Calculated properties

At the CHGNet 0.3.0 (machine-learned potential) level, gamma-TiAl (P4/mmm) (P = 6 GPa) shows an average volume per atom of 15.5 Å^3/atom.
At the r2SCAN level, cubic TiO₂ (Fm3̄m) (remark: doubtful: it includes the strain energy of another functional's geometry) shows an energy relative to anatase of 284.7 meV/atom.
At the PET-MAD-S 1.6 (machine-learned potential) level, SnSi₃CGe₃ (Cm) (ε_biax = -1.5% in the (001) plane) shows an energy relative to the unstrained structure of 4.931 meV/atom and an average in-plane normal stress (+ tensile, − compressive) of -2.698 GPa.
According to r2SCAN, lithium iron palladium oxide (Li₃Fe₃PdO₈) (R3̄m) has a unit-cell parameter a of 5.928 Å, a c of 14.49 Å, a calculated density of 4.777 g/cm^3 and a mean NN distance of 2.044 Å.
According to PBEsol, barium lead titanium oxide (BaPbTi₂O₆) (I4mm) (remark: doubtful) has a conduction-band effective mass of 0.67 m_e.
According to HSE06@PBE, an isolated sheet of lead tin chloride (PbSnCl₄) (uniaxial strain of +4% parallel to the shortest primitive vector) (remark: doubtful: the step to a band edge, which was taken from another method's bands, may not hold here) has a calculated band gap of 3.24 eV.
According to MACE-MPA-0 (machine-learned potential), tungsten tantalum niobium carbide (WTaNbC₃) (P3m1) has an E_form of -0.33 eV atom⁻¹.
According to SevenNet-0 (machine-learned potential), intermetallic HfAgGa₂ (P4/mmm) (ε_biax = +3% in the (001) plane) has an average volume per atom of 18.2 Å^3/atom.
At the WC level, Al2Cu (P-3m1) (+1% biaxial strain in the (0001) plane) (remark: doubtful) shows an energy relative to the unstrained structure of 1.680 meV/atom.
According to r2SCAN+rVV10, In₈Te₂Se₃S₃ (P3m1) (remark: doubtful: it includes the strain energy of another functional's geometry) has an E_form of -0.60 eV atom⁻¹.
According to LDA, barium mercury oxide (BaHgO₂) (R3̄m) (under uniaxial strain of +2.4% in the [11̄00] direction) has an energy relative to the unstrained structure of 1.494 meV/atom and a uniaxial stress σ (positive in tension) of 0.950 GPa.
According to PET-MAD-S 1.6 (machine-learned potential), gallium aluminum nitride (Ga₂AlN₃) (P3m1) (P3m1 ordering, 17% unlike pairs) has a ΔE relative to the P63mc configuration of 0.372 meV/atom.
According to LAK, a sheet of WMoTe4 (remark: doubtful: it includes the strain energy of another functional's geometry) has an E_form of -0.05 eV atom⁻¹.
According to TPSS, a sheet of CdBr2 (on the lattice of HgBr2) has a calculated minimum direct energy gap of 3.319 eV.
According to r2SCAN, Mg3GaAlO6 (R3m) (+1.5% uniaxial strain along [0001]) (remark: doubtful) has a directionally averaged hole effective mass (harmonic mean) of 2.828 m_e.
According to BLYP, Be5Au (F-43m) (remark: doubtful) has a modulus of rigidity (Hill average) of 127.0 GPa, a Young's modulus (Voigt–Reuss–Hill average) of 312.2 GPa, a C11 of 367.5 GPa, a C12 of 104.4 GPa, a C44 of 124.1 GPa and a VRH Poisson's ratio of 0.229.
At the PBEsol level, Li₂CoGeO₄ (P2/m) shows a magnetization M of 0.38 μ_B/atom.
According to PBE+D3, BiSbSeTe₂ (R3m) has an incompressibility of 26 GPa.
According to B3LYP, thortveitite (Sc₂Si₂O₇) has a calculated band gap of 6.48 eV.
According to PBE0, hexagonal K₃Bi (P6₃/mmc) (keeping the K₃Sb lattice) has a calculated minimum direct energy gap of 1.197 eV.
According to PBE, HfGeSi₄N₈ (Pm) (+2.4% biaxial strain in (001), no Poisson relaxation) has a conduction-band effective mass of 0.88 m_e.
At the PBEsol level, YCo5 (P6/mmm) (+1.5% biaxial strain in the (0001) plane) shows a unit-cell parameter a of 4.911 Å, a c of 3.849 Å, a calculated density of 7.924 g/cm^3, a mean NN distance of 2.464 Å, a minimum first-shell distance around Y of 2.835 Å and a maximum distance from Y to its first-shell neighbors of 3.120 Å. In the lab, unstrained YCo5 (CaCu5-type hexagonal, P6/mmm) shows a = 4.945, c = 3.968 Å (powder, 290 K, neutron diffraction). In the lab, unstrained YCo5 (P6/mmm) shows a density of 7.6 g/cm³ (X-ray density).
According to PBE, SnSiWO6 (R3) (+1% uniaxial strain along [0001]) has a unit-cell parameter a of 5.468 Å, a c of 13.98 Å, a calculated density of 5.870 g/cm^3, a mean NN distance of 1.859 Å, a minimum first-shell distance around O of 1.804 Å and a maximum distance from O to its first-shell neighbors of 1.871 Å.
According to r2SCAN, intermetallic RuNi (P4/nmm) has a calculated band gap of 0.00 eV.
According to PBEsol, A15 Mo₃Pt (under uniaxial strain of -0.8% in the [111] direction) has a unit-cell parameter a of 4.956 Å, a calculated density of 13.18 g/cm^3, a mean NN distance of 2.550 Å, a minimum first-shell distance around Mo of 2.478 Å, a maximum distance from Mo to its first-shell neighbors of 3.063 Å and a mean transverse normal strain of 0.336 %. Experiment gives unstrained Mo3Pt (Pm-3n) a = 4.987 Å (diffraction).
At the LDA level, hafnium tantalum niobium carbide (HfTa₂NbC₄) (Cmmm) (under uniaxial strain of +3% in the [100] direction) shows a calculated band gap of 0.00 eV.
According to GFN1-xTB (tight binding), SnSi₄C₅ (R3m) has a C33 of 409.4 GPa and a C44 of 97.79 GPa.
According to r2SCAN, an isolated sheet of BiSbSe₂Te has an electron affinity (EA) of 4.72 eV.
At the r2SCAN+D4 level, P-AuBr shows a lowest ω_opt(Γ) (< 0 if imaginary) of 19.76 cm-1.
At the PET-OMat-S (machine-learned potential) level, Ti₃HfCN₃ (R3m) (ε_biax = +2% in the (0001) plane) shows an energy relative to the unstrained structure of 12.77 meV/atom and an average in-plane normal stress (+ tensile, − compressive) of 9.731 GPa.
According to HSEsol, SiSn (Imm2) (ε_biax = -1.2% in the (001) plane) has a calculated minimum direct energy gap of 0.302 eV.
According to r2SCAN, Ag2PdSn (P3m1) (remark: doubtful) has a near-Fermi-level density of states (DOS, window half-width ≈ 0.2 eV) of 0.359 states/eV per atom.